{"compound": "Al5 As7 In3 P1", "space_group": "#160", "system": "neutral Al vacancy defect (site 5 of 5), 48-atom supercell", "method": "DFT-HSE06", "remark": "doubtful: the moment doesn't fit the electron count, so bands are partly filled on this k-mesh", "theoretical widest gap near the Fermi level [eV]": 0.720, "theoretical gap between filled and empty levels [eV]": 0.000, "net spin moment of the cell [μB]": 2, "largest spin moment on one atom [μB]": 0.334}
{"compound": "cassiterite (tin dioxide)", "system": "Pd replacing Sn, sublattice concentration 1/8", "lab value": "undoped SnO2 (tetragonal, P42/mnm): band gap 3.6 eV", "method": "DFT-HSE06", "theoretical widest gap near the Fermi level [eV]": 2.807, "theoretical gap between filled and empty levels [eV]": 2.807}
{"compound": "Ba1 F5 Y1", "space_group": "#15", "system": "Cd replacing Y, sublattice concentration 1/4", "method": "DFT-PBEsol", "theoretical widest gap near the Fermi level [eV]": 6.283, "theoretical gap between filled and empty levels [eV]": 0.000}
{"compound": "H2 Li1 N1", "system": "neutral Li vacancy defect in a sheet, 48-atom supercell", "method": "DFT-PBEsol", "remark": "doubtful: the moment doesn't fit the electron count, so bands are partly filled on this k-mesh", "theoretical widest gap near the Fermi level [eV]": 2.958, "theoretical gap between filled and empty levels [eV]": 0.000}
{"compound": "M-YTaO4", "space_group": "C2/c", "system": "Ga substituting for Ta, 1 in 4", "lab value": "undoped YTaO4 (C2/c): band gap 5.0 eV (transmittance)", "method": "DD-RSH-CAM", "remark": "doubtful", "theoretical widest gap near the Fermi level [eV]": 3.983}
{"compound": "Li3AlGa2O6", "space_group": "C2/m", "system": "neutral Ga-on-Li antisite (site 2 of 2), 36-atom cell", "method": "evGW0@r2SCAN", "theoretical widest gap near the Fermi level [eV]": 3.821, "theoretical gap between filled and empty levels [eV]": 3.635}
{"compound": "WMoSe4", "space_group": "R3m", "system": "P substituting for Se (site 4 of 4), 1 in 16", "lab value": "Mo0.5W0.5Se2 (monolayer, P63/mmc): optical gap 1.57 eV (monolayer, 300 K, photoluminescence)", "method": "vdW-DF-cx", "theoretical widest gap near the Fermi level [eV]": 0.625, "theoretical gap between filled and empty levels [eV]": 0.000}
{"compound": "Cs3 F6 Ir1", "space_group": "#12", "system": "K replacing Cs (6-fold site), sublattice concentration 1/9", "method": "DFT-HSE06", "theoretical widest gap near the Fermi level [eV]": 4.546, "theoretical gap between filled and empty levels [eV]": 4.546}